First-principles data

- TiCo8 (I4/mmm): GGA-PBEsol V/N 10.7 Å3/atom
- CeRh₂Ge₂ (I4/mmm, no. 139): GGA-PBEsol V/N 17.5 Å3/atom
- orthorhombic ruthenium diboride: GGA-PBEsol V/N 8.8 Å3/atom [experiment: volume 8.97 Å³/atom (diffraction)]
- AgIBr₂ (C2/m, no. 12): r²SCAN V/N 31.8 Å3/atom
- HfCo₂Ni₂Ga₃ (P4̄m2, no. 115): MS2 V/N 12.6 Å3/atom
- Au₃Ag₃In₂ (Pmmm, no. 47): GGA-PBEsol V/N 17.8 Å3/atom
- Ca₂AgCu₂ (C2/c, no. 15): GGA-PBEsol V/N 20.6 Å3/atom
- HfAgZn (P-6m2): r²SCAN V/N 17.4 Å3/atom
- BeCd₂ZnTe₄ (Cm, no. 8): GGA-PBEsol V/N 29.4 Å3/atom
- Sr₆Co₂C₆P₅N (Pm, no. 6): HSE V/N 21.8 Å3/atom
- Cs₃KS₂ (P4̄m2, no. 115): PET-MAD-S 1.6 (machine-learned potential) V/N 42.8 Å3/atom
- TaPd₂Zn (P4/mmm, no. 123): GGA-PBEsol V/N 14.7 Å3/atom
- PdPt₃Te₅Se₃ (R3, no. 146): r²SCAN V/N 22.8 Å3/atom
- LiBeN (P21/c): r²SCAN V/N 8.4 Å3/atom [experiment: volume 8.58 Å³/atom (diffraction)]
- WMo₄Se₁₀ (Cm, no. 8): PET-OMat-S+D3(BJ) (machine-learned potential) V/N 19.8 Å3/atom
- CsRbSr₂Cl₆ (Cmmm, no. 65): r²SCAN V/N 34.8 Å3/atom